| Compound | Symmetry | Theory | Remark | Result | expt. |
|---|---|---|---|---|---|
| Zr3ScN4 | Pm-3m | MS2 | doubtful | DOS near E<sub>F</sub> (about ±0.4 eV) 0.268 states/eV per atom | - |
| fcc Li | - | PBE | - | DOS near E<sub>F</sub> (about ±0.4 eV) 0.476 states/eV per atom; direction-averaged ω<sub>p</sub> 6.636 eV; directionally averaged resistivity–mean free path product 9.409 10⁻¹⁶ Ω m²; structural energy difference ΔE relative to the bcc phase 1.64 meV per atom | Li (Im-3m): plasma energy 6.4 eV (Drude fit to optical data) |